Calculated properties

crystal, symmetry, functional, V/N [Å³/atom], experiment
trigonal SiAl2, P-3m1, MACE-MPA-0 (machine-learned potential), 15.5, -
α-PbO, P4/nmm, LDA, 18.8, "volume = 19.88 Å³/atom (300 K, diffraction)"